{"formula": "CaCd2P2", "sg": "P-3m1", "xc": "HSE06", "calculated minimum direct energy gap [eV]": 1.65, "lab value": "band gap 1.58 eV (powder, photoluminescence)"}
{"formula": "rubidium germanide", "sg": "P4̄3n, #218", "xc": "HSE06", "calculated band gap E_g [eV]": 1.59}
{"formula": "CuV2O6", "sg": "P-1", "xc": "r²SCAN+U", "modulus of rigidity (G) [GPa]": 30, "modulus of elasticity in tension [GPa]": 73}
{"formula": "MnFePd6", "sg": "P4/mmm", "case": "(113) surface", "xc": "r2SCAN", "surface energy per unit area [J/m²]": 1.74}
{"formula": "Bi₂O₆S", "sg": "C2/c, #15", "case": "(001) facet", "xc": "r²SCAN+rVV10", "surface energy per unit area [J/m²]": 0.64}
{"formula": "VCa₆O₈", "sg": "Fm3̄m, #225", "xc": "HSE06", "calculated band gap E_g [eV]": 3.04}
{"formula": "GaFe₄Mn", "sg": "P3̄m1, #164", "xc": "r2SCAN", "volume [Å³/atom]": 12.2}
{"formula": "MoTiN₂", "sg": "Pmmn, #59", "xc": "r2SCAN", "remark": "the crystal is unstable", "energy released on O₂ uptake [eV per molecule]": 8.19}
{"formula": "barium zinc oxysulfide", "sg": "Cmcm, #63", "xc": "r²SCANh", "calculated band gap E_g [eV]": 3.35, "lab value": "band gap 3.9 eV (powder, diffuse reflectance)"}
{"formula": "lithium tin trichloride", "sg": "R3c, #161", "xc": "r2SCAN", "heat of formation [eV atom⁻¹]": -1.51}
{"formula": "ordered Na₀.₈Li₀.₂F", "sg": "Immm, #71", "case": "(105) facet", "xc": "r2SCAN", "surface energy per unit area [J/m²]": 0.35}
{"formula": "C15 Fe₂Gd", "sg": "Fd3̄m, #227", "xc": "r2SCAN", "heat of formation [eV atom⁻¹]": 0.00, "lab value": "formation enthalpy -0.1202 eV/atom (298 K, solution calorimetry in molten Al)"}
{"formula": "RuVTa₂", "sg": "Fm3̄m, #225", "xc": "r2SCAN", "magnetization M [μ_B/atom]": 0.20}
{"formula": "BaRh5P3", "sg": "Cmcm", "xc": "r²SCAN+DMFT at 600 K with a fixed double counting, paramagnetic", "charge gap of the paramagnetic DMFT solution [eV]": 0.0, "m*/m_band (DMFT)": 1.11, "coefficient of the T-linear electronic heat capacity per formula unit in DMFT [mJ/(mol K²)]": 8.0, "largest instantaneous local magnetic moment along one axis from DMFT [μB]": 1.18, "largest long-lived local moment along one axis in paramagnetic DMFT [μB]": 0.07}
{"formula": "GaMg₂", "sg": "P6̄2c, #190", "case": "(101̄1) facet", "xc": "r2SCAN", "surface energy per unit area [J/m²]": 0.80}
{"formula": "Fe₉O₁₀", "sg": "P1̄, #2", "xc": "HSE06", "heat of formation [eV atom⁻¹]": -1.57}